Computed values

orthorhombic B<sub>2</sub>S<sub>3</sub> in Cmc2<sub>1</sub>, uniaxial strain ε = -0.5% along [100] by HSE12s → calculated lowest direct band-gap energy E<sub>dir</sub> 3.128 eV
Ag2ZnCl4 in I-4 by hybrid DFT (HSE06) → heat of formation -0.9 eV/atom
triclinic SSe in P1, +3% biaxial strain parallel to (010), zero out-of-plane strain by r²SCAN+D3(BJ) (remark: doubtful: it relaxed to a cell whose proportions differ from the given one's by over 8%) → E<sub>strained</sub> − E<sub>unstrained</sub> 10.45 meV/atom, direction-averaged in-plane stress σ<sub>ip</sub> (positive for tension) 2.034 GPa
GaAl2B2N5 in R3m by DFT (r2SCAN) → heat of formation -1.0 eV/atom
trigonal Ga<sub>2</sub>LaPt<sub>2</sub>Sr in P-3m1 by r²SCAN+SOC → atomic volume 23 Å³ per atom
trigonal C<sub>5</sub>Si<sub>2</sub>Ta<sub>2</sub>Zr in P3m1 by OFR2 → electronic DOS in a window of about ±0.2 eV centered on the Fermi energy 0.346 states/eV per atom
trigonal AlBGa<sub>2</sub>P<sub>4</sub> in P3m1, +1.5% (10-10) biaxial strain by PET-MAD-S 1.6 (machine-learned potential) → atomic volume 19 Å³ per atom
trigonal AlInMo<sub>2</sub>O<sub>8</sub> in P-3m1, -0.5% (0001) biaxial strain by TPSS → E<sub>strained</sub> − E<sub>unstrained</sub> 0.503 meV/atom, direction-averaged in-plane stress σ<sub>ip</sub> (positive for tension) -0.800 GPa
SbGa3P2As2 in P3m1, at 4 GPa by DFT (r2SCAN) (remark: without LO-TO splitting) → highest-frequency Γ mode without LO–TO splitting 379 1/cm
CaHfPt2 in P4/mmm by DFT (r2SCAN) → heat of formation -1.1 eV/atom
trigonal GaSc<sub>3</sub>Zn<sub>2</sub> in P-3m1, +0.8% (0001) biaxial strain by PET-OMat-S (machine-learned potential) → lowest zone-center optical phonon frequency (negative if imaginary) 100.0 1/cm
L12 FePd<sub>3</sub> in Pm-3m, under 5 GPa pressure by r²SCAN+SOC → electronic DOS in a window of about ±0.2 eV centered on the Fermi energy 0.636 states/eV per atom, largest atomic spin magnetic moment 3.481 μ_B, maximum absolute site-resolved orbital moment m<sub>orb</sub> 0.059 μ_B [measured: FePd3 (Pm-3m) at ambient pressure: ordered moment = 3 μB (for Fe, neutron diffraction)]
Sr2Li2HfSe5 in C2/m by hybrid DFT (HSE06) → calculated bandgap 1.5 eV
TiNb2RuN2 in Imm2 by r²SCAN+SOC → electronic DOS in a window of about ±0.2 eV centered on the Fermi energy 0.460 states/eV per atom
orthorhombic Cu<sub>2</sub>O<sub>3</sub>S<sub>3</sub>Si<sub>2</sub> in Pmm2 by PBEsol+D3(BJ) → electronic DOS in a window of about ±0.4 eV centered on the Fermi energy 0.368 states/eV per atom, largest atomic spin magnetic moment 0.000 μ_B
orthorhombic CrNb<sub>7</sub> in Cmmm by DFT (r2SCAN) → lowest zone-center optical phonon frequency (negative if imaginary) 101.5 1/cm
orthorhombic MgO<sub>3</sub>V in Cmcm by DFT (r2SCAN) → electron effective mass 2.34 m_0
rhombohedral AlN<sub>2</sub>Sc in R-3m by DFT (r2SCAN) → cell length a 3.032 Å, c lattice constant 29.69 Å, D<sub>calc</sub> 4.213 g/cm^3, average nearest-neighbor distance 2.127 Å, shortest bond length from Al to its first coordination sphere 2.079 Å, longest Al–X distance (X = first-shell neighbor) 2.099 Å
monoclinic BiSbSeTe<sub>2</sub> in P2/m by r²SCAN+D3(BJ) → mean Sb–neighbor distance (6 nearest neighbors) 3.011 Å
tetragonal AlC<sub>2</sub>Ti in P4/mmm, at the lattice parameters of HfAlC<sub>2</sub> by DFT (r2SCAN) → electronic DOS in a window of about ±0.2 eV centered on the Fermi energy 0.550 states/eV per atom, mean Fermi velocity ⟨v<sub>F</sub>⟩ 4.381 10⁵ m/s
rhombohedral AlIn<sub>2</sub>N<sub>5</sub>Sc<sub>2</sub> in R-3m by AM05 → direction-averaged hole mass m<sub>h</sub> (harmonic mean) 0.638 m_0
monoclinic GaIn<sub>3</sub>NSb<sub>3</sub> in Pm by optB88-vdW (remark: doubtful: it includes the strain energy of another functional's geometry) → heat of formation 0.1 eV/atom
monoclinic AsHSr in P2<sub>1</sub>/m by PBEsol0+SOC → lowest zone-center optical phonon frequency (negative if imaginary) 63.45 1/cm
tetragonal AgCu<sub>2</sub>S<sub>4</sub>Sb in I-42m by DFT (PBEsol) (remark: without LO-TO splitting) → highest-frequency Γ mode without LO–TO splitting 316 1/cm